First-principles data

linear response in r2SCAN predicts that CsCl-type LaMg has a λ_ep (r2SCAN) of 0.62.
linear response in r2SCAN gives ScMoBC (Cmcm) a λ_ep (r2SCAN) of 0.28.
linear response in r2SCAN predicts that Ba₄Pt₅Cd (C2/m) has a λ_ep (r2SCAN) of 0.14.
linear response in r2SCAN gives CsNb₆S₈ (P-6) a λ_ep (r2SCAN) of 0.48.
linear response in r2SCAN gives Ni₅Cu₂Be₅Zn₂ (P4/mmm) a λ_ep (r2SCAN) of 0.17.
linear response in r2SCAN predicts that Ti₂Pt₉Sn (P4/mmm) has a λ_ep (r2SCAN) of 0.17.
linear response in r2SCAN predicts that Sc₅MoTcC₇ (Amm2) has a λ_ep (r2SCAN) of 0.25.
linear response in r2SCAN gives ordered Hf₀.₅Ti₀.₅Pt₃ (P6₃/mmc) a λ_ep (r2SCAN) of 0.080.
linear response in r2SCAN gives ScPt₃B (Cmm2) a λ_ep (r2SCAN) of 0.45.
linear response in r2SCAN gives LuGa3 (Pm-3m) a λ_ep (r2SCAN) of 0.61. In the lab, it shows an electron–phonon coupling constant of 0.55 (cubic AuCu3-type, single crystal, by McMillan's formula, specific heat with McMillan inversion).
linear response in r2SCAN gives NdZn₃Pb (I4mm) a λ_ep (r2SCAN) of 0.39.
linear response in r2SCAN predicts that BeTaTe (Cmcm) has a λ_ep (r2SCAN) of 0.79.